[PET-OMAD-S (machine-learned potential)] trigonal Ga₃N₂P (space group P3m1, trigonal), +1.2% biaxial strain parallel to (0001): volume = 14.2 Å³ per atom
[r2SCAN+rVV10] cubic Ru₅Ni₃ (space group Im-3m, cubic) (remark: doubtful): volume = 12.6 Å³ per atom
[DFT-PBEsol] tetragonal MnCo₄Ni₃ (space group P-4m2, tetragonal), -1.5% biaxial strain parallel to (100): volume = 10.5 Å³ per atom
[DFT-PBEsol] orthorhombic GeO₂ (space group Pccn, orthorhombic), +3% biaxial strain parallel to (001): volume = 16.7 Å³ per atom [measured: unstrained GeO2 (P42/mnm): volume = 9.23 Å³/atom (diffraction)]
[LAK] rock-salt HfN: volume = 11.7 Å³ per atom [measured: volume = 11.53 Å³/atom (diffraction)]
[PET-OMat-S (machine-learned potential)] tetragonal SrMnSbF (space group P4/nmm, tetragonal), uniaxial strain ∥ [001]: -1.5% (remark: doubtful: it relaxed to a cell whose proportions differ from the given one's by over 8%): volume = 23.7 Å³ per atom
[DFT-PBEsol] cubic Au₂CuSn (space group F-43m, cubic), at a pressure of 1.5 GPa: volume = 17.2 Å³ per atom
[DFT (r2SCAN)] face-centered cubic Ag: volume = 17.3 Å³ per atom [measured: volume = 17.06 Å³/atom (diffraction)]
[MACE-MPA-0 (machine-learned potential)] monoclinic In₃AlSb₃As (space group Pm, monoclinic), uniaxial strain ∥ [010]: +1.2%: volume = 32.8 Å³ per atom
[DFT-PBE] monoclinic PbGe₂SiO₈ (space group C2, monoclinic), uniaxial strain ∥ [100]: -0.5%: volume = 16.2 Å³ per atom
[DFT-PBE] hexagonal ordered NiSe₀.₂₅Te₀.₇₅ (space group P-6m2, hexagonal): volume = 17.7 Å³ per atom
[DFT (LDA)] orthorhombic BAlNSb (space group Pmm2, orthorhombic), at a pressure of 6 GPa: volume = 13.3 Å³ per atom
[DFT-PBE] Pb2HfRuO6 (space group C2/m): volume = 13.4 Å³ per atom
[PET-OMat-S (machine-learned potential)] monoclinic TiZrVSi₆ (space group P2, monoclinic): volume = 14.6 Å³ per atom
[DFT-PBEsol] ilmenite CdSnO₃ (space group R-3, rhombohedral), +1% biaxial strain parallel to (10-10): volume = 13.2 Å³ per atom
[WC] orthorhombic TiMo₄ (space group Fmmm, orthorhombic): volume = 15.5 Å³ per atom
[PET-OMat-S (machine-learned potential)] tetragonal Cu₂ZnSiTe₄ (space group I-42m, tetragonal), at a pressure of 4 GPa: volume = 25.5 Å³ per atom
[DFT-PBE] rock-salt InTe, at a pressure of 1 GPa: volume = 30.2 Å³ per atom [measured: InTe (Fm-3m) at ambient pressure: volume = 29.22 Å³/atom (diffraction)]
[DFT-PBEsol] orthorhombic Mg₂CdWTe₆ (space group Imm2, orthorhombic): volume = 36.5 Å³ per atom
[DFT-PBEsol] tetragonal Mn₂Au (space group I4/mmm, tetragonal) (remark: not the ground state): volume = 14.5 Å³ per atom [measured: volume = 15.76 Å³/atom (diffraction)]
[DFT-PBEsol] monoclinic CaLi₂ZrS₄ (space group Pc, monoclinic): volume = 19.0 Å³ per atom
[DFT-PBEsol] BaBiO2Br (space group I4mm), -1% uniaxial strain along [110]: volume = 22.1 Å³ per atom
[PET-OMat-S (machine-learned potential)] hexagonal K₅AgSe₃ (space group P-62m, hexagonal): volume = 37.8 Å³ per atom
[DFT-PBE] tetragonal ordered Sc₀.₅In₀.₅N (space group P4/nmm, tetragonal): volume = 12.3 Å³ per atom
[DFT-PBEsol] rhombohedral B₂NP (space group R3m, rhombohedral), +1.6% biaxial strain parallel to (11-20): volume = 8.9 Å³ per atom
[DFT (LDA)] MgCl2 (space group Cmcm): volume = 25.5 Å³ per atom [measured: MgCl2 (P-3m1): volume = 22.68 Å³/atom (diffraction)]
[DFT-PBEsol] rhombohedral TaTi₄C₅ (space group R-3m, rhombohedral), uniaxial strain ∥ [0001]: +1.5%: volume = 10.2 Å³ per atom
[DFT-PBEsol] trigonal ScInAl₂O₆ (space group P-3m1, trigonal), at a pressure of 9 GPa: volume = 10.2 Å³ per atom
[optB88-vdW] WPt (space group P4/mmm), -1.5% uniaxial strain along [110]: volume = 15.6 Å³ per atom
[DFT (r2SCAN)] hcp Co (space group P63/mmc), at 6 GPa: volume = 10.3 Å³ per atom [measured: Co (P63/mmc) at ambient pressure: volume = 11.08 Å³/atom (diffraction)]
[DFT-PBE] rhombohedral Y₂Sc₂InN₅ (space group R3m, rhombohedral), -4.5% biaxial strain parallel to (11-20): volume = 12.3 Å³ per atom
[PBE+D3(BJ)] AuCuSn2 (space group Pnnm), -1.5% biaxial strain in the (100) plane: volume = 20.7 Å³ per atom